Calculated properties

With r²SCAN, we obtain for MnKFrF<sub>5</sub> (Pmmm) (+3.6% shear strain between [001] and [100]) (remark: doubtful) a hole eff. mass (directional harmonic avg.) of 2.646 m0.

Calculations on P<sub>4</sub>SO<sub>7</sub> (P-1) with r²SCAN+D3(BJ) (remark: doubtful) yield a hole eff. mass (directional harmonic avg.) of 2.033 m0.

Calculations on AlGa<sub>2</sub>B<sub>2</sub>P<sub>5</sub> (R3m) (+2% uniaxial strain along [0001], other dimensions held) with GGA-PBEsol yield a hole eff. mass (directional harmonic avg.) of 0.308 m0, a total energy per atom referenced to zero strain of 5.010 meV/atom and a longitudinal stress in uniaxial tension (+) or compression (−) of 4.822 GPa.

Calculations on Pb3MoO6 (C2/m) with r²SCAN yield a hole eff. mass (directional harmonic avg.) of 0.576 m0 and a median energy of optical transitions of 4.597 eV.

Calculations on wurtzite magnesium telluride (-3% uniaxial strain along [11-20]) with GGA-PBEsol yield a hole eff. mass (directional harmonic avg.) of 0.482 m0, a total energy per atom referenced to zero strain of 3.193 meV/atom and a longitudinal stress in uniaxial tension (+) or compression (−) of -1.025 GPa.

When CuGaTe2 (I-42d) is measured, the hole mass is 0.65 m_e (powder, doped, 300 K, density-of-states mass from measured Seebeck and Hall data). With GLLB-SC, we obtain for chalcopyrite copper gallium telluride (+1% uniaxial strain along [110]) a hole eff. mass (directional harmonic avg.) of 0.159 m0.

Calculations on C<sub>2</sub>H<sub>4</sub>N<sub>2</sub>Se<sub>2</sub> (P2<sub>1</sub>/c) (on the lattice of C2H4N2S2) with r²SCAN+D3(BJ) (remark: doubtful) yield a hole eff. mass (directional harmonic avg.) of 1.831 m0.

Calculations on ZnAg<sub>2</sub>SiSe<sub>2</sub>Te<sub>2</sub> (C2) with GGA-PBEsol (remark: doubtful: the gap is so narrow that the bands may be inverted) yield a hole eff. mass (directional harmonic avg.) of 0.338 m0.

Calculations on HgZnMg<sub>2</sub>SSe<sub>3</sub> (Pm) (at 2 GPa) with GGA-PBEsol yield a hole eff. mass (directional harmonic avg.) of 0.262 m0.

With EV93, we obtain for C10H8BrN3O2 (P21/m) (-2% biaxial strain in the (001) plane) a hole eff. mass (directional harmonic avg.) of 4.499 m0.

Calculations on Bi<sub>4</sub>Sc<sub>2</sub>Ba<sub>3</sub> (C2/m) (-0.75% biaxial strain in the (100) plane) with r²SCAN (remark: doubtful) yield a hole eff. mass (directional harmonic avg.) of 0.920 m0.

Calculations on Hg<sub>4</sub>CdMgS<sub>6</sub> (Cm) (+1.6% uniaxial strain along [100]) with r²SCAN yield a hole eff. mass (directional harmonic avg.) of 0.285 m0, a total energy per atom referenced to zero strain of 0.903 meV/atom and a longitudinal stress in uniaxial tension (+) or compression (−) of 0.757 GPa.

Calculations on GaSiGe<sub>2</sub>C<sub>3</sub>N (Pm) with GGA-PBEsol yield a hole eff. mass (directional harmonic avg.) of 0.559 m0.

With r²SCAN+D3(BJ)-ATM+SOC, we obtain for C<sub>14</sub>H<sub>4</sub>Cl<sub>6</sub>N<sub>4</sub> (P-1) (remark: doubtful) a hole eff. mass (directional harmonic avg.) of 3.883 m0.

With HSE, we obtain for InAlMgGeO<sub>6</sub> (R3) (remark: doubtful) a hole eff. mass (directional harmonic avg.) of 1.800 m0.

With LDA, we obtain for Rb<sub>2</sub>O<sub>8</sub>IBr (I-4m2) (remark: doubtful) a hole eff. mass (directional harmonic avg.) of 2.377 m0.